First-principles data

When orthorhombic PtHfGe2 (100) [Pmn21] (3.9 Å thick layer) is calculated with rev-vdW-DF2 (remark: doubtful: the gap is so narrow that the bands may be crossed or inverted), the calculated bandgap energy is 0.1 eV.
We ran DFT-PBEsol on a slab model of the (11-20) surface of Na2HCl (~7 Å thick ({110} of the parent cubic lattice)) and found that its calculated bandgap energy is 3.3 eV.
We ran DFT-PBE on monoclinic ordered Sc0.5Al0.5N [Cm] and found that its calculated bandgap energy is 0.6 eV.
When monoclinic Hf2S3O (001) [P21] (6.6 Å thick layer) is calculated with DFT-PBE, the calculated bandgap energy is 1.7 eV.
We ran DFT-r2SCAN on orthorhombic ordered Zr0.5Ti0.5W6 [Cmmm] and found that its calculated bandgap energy is 0.0 eV.
We ran HSEsol on an ultrathin sheet of Ga2ZnP2I2 (remark: doubtful: the step to a band edge, which was taken from another method's bands, may not hold here) and found that its calculated bandgap energy is 2.7 eV.
We ran DFT-r2SCAN on hexagonal Li3P (11-20) (8.5 Å thick layer) and found that its calculated bandgap energy is 1.3 eV.
When LiScSe2 [R3m] is calculated with DFT-HSE06, the calculated bandgap energy is 2.6 eV.
We ran PBE+D3(BJ) on an ultrathin sheet of monoclinic ordered Hf0.5Ti0.5S2 [P2/m] (1-layer) and found that its calculated bandgap energy is 0.4 eV.
We ran DFT-PBEsol on orthorhombic Fe2Sr3O5 (010) [Immm] (3.8 Å thick layer) and found that its calculated bandgap energy is 0.0 eV.
When CsHgSbSe3 [Cmc21] is calculated with PBEsol+D3, the calculated bandgap energy is 0.8 eV. In the lab, CsHgSbSe3 (Cmcm) shows a band gap of 1.6 eV (powder, diffuse reflectance).
When orthorhombic ordered Zr0.25Hf0.75O2 (100) [Cmmm] (10.3 Å thick layer) is calculated with DFT-r2SCAN, the calculated bandgap energy is 3.1 eV.
We ran WC on orthorhombic ordered Mg0.25Zn0.75O (010) [Amm2] (11.9 Å thick layer) (remark: doubtful: the gap is so narrow that the bands may be crossed or inverted) and found that its calculated bandgap energy is 0.1 eV. When Mg0.25Zn0.75O (alloy, wurtzite, P63mc) is measured, the band gap is 3.8 eV (film, 300 K, optical absorption).
When the (11-20) surface of MgCdZnTe3 [P3m1] (4.5 Å film) is calculated with PBE0@PBE, the calculated bandgap energy is 3.8 eV.
When tetragonal ordered In0.5Ga0.25Al0.25N [I-4] is calculated with HSEsol, the calculated bandgap energy is 1.9 eV.
When orthorhombic ordered Sn0.5Si0.5O2 (010) [Cmmm] (6.5 Å thick layer) is calculated with HSE06@PBE, the calculated bandgap energy is 3.2 eV.
We ran PBE+D3(BJ) on an ultrathin sheet of β-InSe [P63/mmc] (1-layer) and found that its calculated bandgap energy is 1.7 eV. Experimentally, bulk InSe (P63/mmc) has a band gap of 1.34 eV (single crystal, 17 K, optical absorption edge).
We ran DFT-PBE on monoclinic ordered W0.5Mo0.5GeSi (110) [C2/m] (6.1 Å thick layer) and found that its calculated bandgap energy is 0.0 eV.
When the (0001) surface of Rh2S3 [R-3c] (10.6 Å film) is calculated with LAK, the calculated bandgap energy is 0.6 eV. As measured, bulk Rh2S3 (Pbcn) has a band gap of 0.8 eV (300 K, thermal activation).
We ran DFT-r2SCAN on orthorhombic Ti8CN3 (100) [Cmmm] (10.4 Å thick layer) and found that its calculated bandgap energy is 0.0 eV.
We ran DFT-PBE on trigonal ordered Mg0.5Zn0.5Se (11-20) [P3m1] (4.1 Å thick layer) and found that its calculated bandgap energy is 2.9 eV.
When trigonal ordered MgS0.5Se0.5 (11-20) [P3m1] (10.3 Å thick layer) is calculated with DFT-PBEsol, the calculated bandgap energy is 3.0 eV.
We ran HSE06@PBE on the (110) surface of ZrSnS4 [Imma] (10.2 Å film) and found that its calculated bandgap energy is 2.0 eV.
We ran DFT-PBEsol on orthorhombic ordered NiGe0.5Si0.5 (100) [Pmn21] (5.1 Å thick layer) and found that its calculated bandgap energy is 0.0 eV.